DFT results

When monoclinic cesium lithium molybdate (CsLiMoO<sub>4</sub>) in Cm, #8 is calculated with PBEsol, the volume is 22.4 Å³/atom.

We ran PET-OMat-S (machine-learned potential) on L21 NbFe<sub>2</sub>Al (+1.5% biaxial strain in the (001) plane, other dimensions held) and found that its lowest optical phonon at the zone centre (negative if imaginary) is 210.8 cm⁻¹.

When a 2D sheet of Sc<sub>2</sub>Se<sub>2</sub>Te (+1.2% biaxial strain in its plane) is calculated with PBE+SOC, the lowest optical phonon at the zone centre (negative if imaginary) is 54.86 cm⁻¹.

When orthorhombic Ba<sub>3</sub>B<sub>2</sub>As<sub>4</sub> in P2<sub>1</sub>2<sub>1</sub>2<sub>1</sub>, #19 (at 4 GPa) is calculated with r²SCAN, the calculated band gap is 1.45 eV.

When MgCd2O3 in P-3m1 (+1% biaxial strain in the (0001) plane) is calculated with PBE, the calculated smallest direct gap is 0.553 eV.

When hexagonal TiMoS<sub>4</sub> in P-6m2, #187 is calculated with HSE03, the calculated band gap is 0.00 eV.

When rhombohedral ordered Sc<sub>0.75</sub>Al<sub>0.25</sub>N in R-3m, #166 is calculated with HSE06+D3(BJ), the calculated band gap is 1.24 eV.

We ran PBE on wurtzite zinc sulfide (-2.4% biaxial strain in the (0001) plane) and found that its lowest optical phonon at the zone centre (negative if imaginary) is 70.29 cm⁻¹ and its mean electronic relative permittivity is 5.862. Experiment gives unstrained ZnS (zincblende, F-43m) an electronic permittivity of 5.14.

We ran PBE on cubic lithium bismuthide and found that its shear modulus (Hill average) is 21.22 GPa, its Young's modulus (Hill average) is 51.18 GPa, its elastic constant C11 is 39.21 GPa, its elastic constant C12 is 23.91 GPa and its elastic constant C44 is 40.76 GPa.

When tetragonal ScHf<sub>3</sub>Al<sub>12</sub> in P4mm, #99 (-2% uniaxial strain along [001]) is calculated with PBEsol, the density of states within about 0.4 eV of the Fermi level is 0.296 states/eV per atom.

When rhombohedral SnTiO<sub>2</sub> in R-3m, #166 is calculated with SevenNet-l3i5 (machine-learned potential), the elastic constant C11 is 201.9 GPa, the elastic constant C12 is 81.07 GPa, the elastic constant C13 is 3.59 GPa, the elastic constant C33 is 36.86 GPa and the elastic constant C44 is -3.80 GPa.

When Ge3Sn3N8 in Cc is calculated with PW91, the calculated band gap is 0.95 eV.

We ran r²SCAN on Al2PSb in P3m1 (-1.5% uniaxial strain along [11-20]) and found that its calculated smallest direct gap is 0.689 eV.

We ran PBE on LaFe3Ni2Ga in P63/mmc and found that its volume is 14.8 Å³/atom.

We ran r²SCAN on orthorhombic VAlO<sub>3</sub> in Pnma, #62 and found that its net magnetic moment is 0.40 μB/atom.

We ran TPSS on tetragonal ordered BaHf<sub>0.5</sub>Zr<sub>0.5</sub>O<sub>3</sub> in P4/mmm, #123 (-1% uniaxial strain along [110]) and found that its calculated band gap is 3.45 eV.

We ran PET-OMAD-S (machine-learned potential) on orthorhombic ordered Si<sub>0.5</sub>Sn<sub>0.5</sub> in Imm2, #44 and found that its bulk modulus is 53 GPa.

When a 2D sheet of bismuth sulfide (Bi<sub>2</sub>S<sub>3</sub>) (+6% uniaxial strain along a shortest lattice vector) is calculated with PBE+D3 (remark: doubtful), the hole mass (harmonic mean over directions) is 0.719 m_e.

We ran PET-OMAD-S (machine-learned potential) on monoclinic iodine pentoxide (I<sub>2</sub>O<sub>5</sub>) in P2<sub>1</sub>/c, #14 and found that its volume is 14.6 Å³/atom.

We ran r²SCAN on rhombohedral ordered In<sub>1.5</sub>Ga<sub>0.5</sub>S<sub>3</sub> in R3, #146 (-3% biaxial strain in the (0001) plane) and found that its calculated smallest direct gap is 1.200 eV.

We ran SevenNet-l3i5 (machine-learned potential) on orthorhombic Li<sub>2</sub>Cu<sub>2</sub>NCl in Immm, #71 (+1% biaxial strain in the (010) plane) and found that its energy relative to the unstrained cell is 0.655 meV/atom and its mean in-plane stress, positive in tension is 0.658 GPa.

When FePtNi6 in Pmm2 (+2% biaxial strain in the (010) plane, other dimensions held) is calculated with EAM (force field), the energy relative to the unstrained cell is 10.51 meV/atom and the mean in-plane stress, positive in tension is 7.193 GPa.

We ran PBEsol on trigonal GaAl<sub>5</sub>Sb<sub>6</sub> in P3m1, #156 and found that its volume is 29.2 Å³/atom.

We ran SevenNet-0 (machine-learned potential) on monoclinic ordered Sn<sub>0.5</sub>Ge<sub>1.5</sub>SiN<sub>4</sub> in Pm, #6 (+1.6% uniaxial strain along [010], other dimensions held) and found that its energy relative to the unstrained cell is 3.336 meV/atom and its uniaxial stress, positive in tension is 5.251 GPa.

We ran MACE-MPA-0+D3(BJ) (machine-learned potential) on tetragonal ordered HfSn<sub>0.5</sub>Si<sub>0.25</sub>Ge<sub>0.25</sub>O<sub>4</sub> in P-4m2, #115 and found that its volume is 12.3 Å³/atom.

We ran MACE-MPA-0 (machine-learned potential) on hexagonal Li<sub>6</sub>NiPb<sub>2</sub> in P-62m, #189 and found that its shear modulus (Hill average) is 13.08 GPa, its Young's modulus (Hill average) is 33.90 GPa, its elastic constant C11 is 52.58 GPa, its elastic constant C12 is 13.91 GPa, its elastic constant C13 is 16.50 GPa and its elastic constant C33 is 50.34 GPa.

When InAlTe2 in R-3m (+1.2% uniaxial strain along [11-20]) is calculated with PBEsol, the density of states within about 0.2 eV of the Fermi level is 0.257 states/eV per atom, the mean Fermi velocity is 6.907 10⁵ m/s, the energy relative to the unstrained cell is 0.556 meV/atom and the uniaxial stress, positive in tension is 0.517 GPa.

We ran LDA on a 2D sheet of CrNbS<sub>4</sub> and found that its net magnetic moment is 0.00 μB/atom.

We ran PBE on IrCo in P63/mmc (+1.2% biaxial strain in the (0001) plane) (remark: not the ground state) and found that its volume is 13.2 Å³/atom.

When orthorhombic ordered Ge<sub>0.5</sub>Si<sub>0.5</sub>O<sub>2</sub> in Cmmm, #65 (at 6 GPa) is calculated with PBE, the lattice constant a is 6.068 Å, the lattice constant b is 6.136 Å, the lattice constant c is 2.789 Å, the density is 5.268 g/cm³, the mean distance to the nearest neighbour is 1.810 Å and the shortest distance from Si to its first shell of neighbours is 1.798 Å.

We ran r²SCAN on hexagonal ordered Si<sub>0.5</sub>Ge<sub>0.5</sub> in P6<sub>3</sub>/mmc, #194 and found that its volume is 17.9 Å³/atom.

When delta2-molybdenum mononitride (+0.5% biaxial strain in the (0001) plane) is calculated with PET-OMAD-S (machine-learned potential), the volume is 9.8 Å³/atom. In the lab, unstrained MoN (P63mc) shows a volume of 10.01 Å³/atom (diffraction).